Simulation summary

[PET-MAD-S 1.6 (machine-learned potential)] orthorhombic Ba₂LaCu₃O₇, under biaxial strain of +1% in the (001) plane: cell volume per atom = 13.9 Å³ per atom
[PBEsol] InBN2 (space group P3m1) (remark: without LO-TO splitting): ω_max(Γ) = 1136 1/cm
[PBEsol] GaAl3P2As2 (space group Pm): cell volume per atom = 21.6 Å³ per atom
[r2SCAN] alpha-quartz SiO₂, under biaxial strain of -1% in the (0001) plane: cell volume per atom = 12.4 Å³ per atom [experiment: unstrained SiO2 (P3221): volume = 13.03 Å³/atom (diffraction)]
[LDA] Fe5Co3Ni2 (space group P4/mmm): cell volume per atom = 10.6 Å³ per atom
[PET-OMat-S (machine-learned potential)] Hf4CN3 (space group R-3m), +1% uniaxial strain along [0001]: energy difference ΔE with respect to the unstrained lattice = 1.243 meV atom⁻¹, uniaxial tensile stress (negative in compression) = 3.311 GPa
[HSE06@PBE] WMoS₂Te₂, atomically thin sheet, biaxially strained in plane by +3%: electron affinity χ = 3.94 eV
[PBEsol] Sn₂NTe (space group Pmm2): DOS within ~0.2 eV of EF = 0.387 states/eV per atom
[PET-OMat-S (machine-learned potential)] Co₄GeSi₃ (space group R3): cell volume per atom = 11.3 Å³ per atom
[PBEsol] AlPO₄ (space group I-4): static dielectric constant κ = 3.8 [experiment: AlPO4 (phase not stated): static permittivity = 3 (microwave dielectric ceramic)]
[PBE] rock salt YAs (space group Fm-3m), same cell size and shape as YP: mean nearest-neighbour (NN) spacing = 2.834 Å, mean bond length between the As site and its 6 nearest neighbours = 2.834 Å
[PBE] Sr₃BAsO₃ (space group P6₃/mmc): bulk elastic modulus = 54 GPa